DFT results

Q: What does MACE-MPA-0 (machine-learned potential) give for YNbO4 (I-4m2)?
A: The average volume per atom is 15.3 A^3/atom.
Measurements on YNbO4 (C2/c) find a volume of 12.36 Å³/atom (diffraction).